{"formula": "TiTc2Bi", "sg": "Fm-3m", "xc": "r²SCAN", "magnetic moment per atom [μB per atom]": 0.00}
{"formula": "SrAl2S4", "sg": "Fddd", "xc": "r2SCANh", "high-frequency dielectric constant": 4.15, "min. optical phonon freq. (Γ point) [cm⁻¹]": 70, "maximum zone-center phonon frequency with LO-TO splitting [cm⁻¹]": 532}
{"formula": "WNi6Al", "sg": "P4/mmm", "xc": "r²SCAN", "magnetic moment per atom [μB per atom]": 0.00}
{"formula": "ScNbNi2Sn2", "sg": "R3m", "xc": "r²SCAN", "magnetic moment per atom [μB per atom]": 0.00}
{"formula": "CuMn2S4", "sg": "Fd-3m", "xc": "r²SCAN", "attenuation length at a wavelength of 30.4 nm from time-dependent DFT [nm]": 54.3, "attenuation length at a wavelength of 58.4 nm from time-dependent DFT [nm]": 11.6, "30.4 nm reflectivity calculated with time-dependent DFT [%]": 0.27, "58.4 nm reflectivity calculated with time-dependent DFT [%]": 16.3}
{"formula": "spinel Y2MgSe4", "xc": "DD-r2SCANH with spin-orbit coupling", "DD-r²SCANH E_g(min. direct) − E_g(fundamental) [eV]": 0.00}
{"formula": "K3In4Bi4", "sg": "Immm", "case": "(110) surface", "xc": "r2SCAN+rVV10", "surface formation energy [J/m²]": 0.39}
{"formula": "Cu2MgSiTe4", "sg": "I-42m", "case": "temperature: 300", "xc": "HSE06", "c-axis lattice thermal conductivity at 300 K from the Boltzmann transport equation with HSE06 [W/(m·K)]": 4.82}
{"formula": "Na4GaAl2Si3O12Br", "sg": "Cc", "xc": "r²SCAN", "modulus of rigidity (G) [GPa]": 28, "elastic modulus (E) [GPa]": 74}
{"formula": "LiSrCu", "sg": "C2/m", "xc": "r²SCAN", "computed electronic band gap [eV]": 0.00}
{"formula": "ordered ZnTe0.25S0.75", "sg": "Pmn2_1", "xc": "r2SCAN+rVV10", "highest AO figure of merit for longitudinal acoustic waves [10⁻¹⁵ s³/kg]": 1.79, "highest value of the Brillouin figure n⁷p²/(ρv) [10⁻⁹ m² s/kg]": 68.7, "pressure derivative of the average refractive index (dn/dP) [10⁻³ per GPa]": 1.00, "maximum stress-optic coefficient [per TPa]": 15.5}
{"formula": "Ba(OH)2", "sg": "P21/c", "measured": "formation enthalpy = -946.5 kJ/mol, or -1.962 eV per atom", "xc": "r2SCAN+rVV10", "formation enthalpy [eV/atom]": -1.99}